Q: What does r2SCAN give for NbW4Co5 [P4/mmm]?
A: The volume per atom is 13.2 A^3/atom.

Q: What does PBEsol give for Ba4NiAu [#12]?
A: The volume per atom is 43.5 A^3/atom.

Q: What does SCAN+rVV10 give for LaScRh2Te2 [P-4m2]?
A: The volume per atom is 22.7 A^3/atom.

Q: What does r2SCAN give for Mn3Ge [#221] (uniaxial [001] strain of +1.5%) (remark: doubtful)?
A: The volume per atom is 13.6 A^3/atom.

Q: What does r2SCAN give for ZnMg3S4 [#215]?
A: The volume per atom is 25.1 A^3/atom.

Q: What does CHGNet 0.3.0 (machine-learned potential) give for WCrO6 [#129]?
A: The volume per atom is 15.2 A^3/atom.

In experiments on CaSiO3 (P-1), the volume is 12.56 Å³/atom (diffraction).
Task: estimate the AFQMC result for cubic CaSiO3 perovskite [#221].
Answer: volume per atom 9.1 A^3/atom

Task: estimate the r2SCAN result for CaNiO3 [#186].
Answer: volume per atom 11.2 A^3/atom

Task: estimate the PET-OMat-S (machine-learned potential) result for Ti2HfZrRh12 [#139].
Answer: volume per atom 14.8 A^3/atom

When unstrained La2O3 (Ia-3) is measured, the volume is 18.62 Å³/atom (diffraction).
Task: estimate the LDA result for A-La2O3 (+2% (11-20) biaxial strain).
Answer: volume per atom 16.1 A^3/atom

Q: What does r2SCAN give for RhC6N6H3 [P-31m] (-1.2% biaxial strain in the (0001) plane)?
A: The volume per atom is 13.5 A^3/atom.

Q: What does r2SCAN give for RhCoNi2Ag2 [#8] (remark: doubtful: it relaxed to a cell whose proportions differ from the given one's by over 8%)?
A: The volume per atom is 13.6 A^3/atom.

Task: estimate the PET-OMat-S (machine-learned potential) result for NaInTe [#63].
Answer: volume per atom 33.1 A^3/atom

Task: estimate the r2SCAN-L result for HfSn2O6 [#162].
Answer: volume per atom 12.1 A^3/atom

Task: estimate the r2SCAN result for RbSc5Te8 [C2/m] (-2% uniaxial strain along [100]).
Answer: volume per atom 31.9 A^3/atom

Task: estimate the PBEsol result for TiWNiCu [#6].
Answer: volume per atom 13.4 A^3/atom

Q: What does PBEsol give for NbCrPt6 [#187]?
A: The volume per atom is 15.0 A^3/atom.

Measurements on ScTe (P63/mmc) find a volume of 24.71 Å³/atom (293 K, diffraction).
Task: estimate the PBEsol result for ScTe [#194].
Answer: volume per atom 24.4 A^3/atom

Q: What does PBEsol give for Sc2FeRu3C2P2 [#8] (-1.6% (100) biaxial strain)?
A: The volume per atom is 12.8 A^3/atom.

Q: What does r2SCAN give for SnGe4Se5 [#71] (uniaxial [001] strain of +1%)?
A: The volume per atom is 23.3 A^3/atom.

Q: What does PET-OMAD-S (machine-learned potential) give for LiMgPt3Si [R3m]?
A: The volume per atom is 15.5 A^3/atom.

Task: estimate the r2SCAN+D3(BJ)-ATM result for CCl2F3I [#64] (uniaxial [001] strain of -1.2%).
Answer: volume per atom 21.1 A^3/atom

Q: What does PBEsol give for Al4MnPd5 [#123] (remark: not the ground state)?
A: The volume per atom is 14.1 A^3/atom.

Q: What does PBEsol give for Sn3Ge4Si3 [Imm2] (+0.75% biaxial strain in the (001) plane)?
A: The volume per atom is 25.4 A^3/atom.

Q: What does r2SCAN give for Cd2Zn2SeTe3 [#115]?
A: The volume per atom is 30.2 A^3/atom.

Task: estimate the PET-OMat-S (machine-learned potential) result for SrAu4Bi4 [I4/m].
Answer: volume per atom 28.3 A^3/atom

Q: What does rev-vdW-DF2 give for HfS3 [P21/m] (+1.5% uniaxial strain along [100])?
A: The volume per atom is 20.4 A^3/atom.

Task: estimate the HSE06 result for Rb2LiI3Br6 [C2/m].
Answer: volume per atom 43.4 A^3/atom

Q: What does r2SCAN give for FeCoSn4 [#97] (remark: doubtful)?
A: The volume per atom is 19.0 A^3/atom.

Q: What does r2SCAN give for ZrNiGe [Pnma] (+2% uniaxial strain along [100])?
A: The volume per atom is 15.7 A^3/atom.

Q: What does BEEF-vdW give for RuBi2AlO6 [R-3]?
A: The volume per atom is 12.1 A^3/atom.

Q: What does PET-MAD-S 1.6+D3(BJ) (machine-learned potential) give for InAlCl6 [#5]?
A: The volume per atom is 24.3 A^3/atom.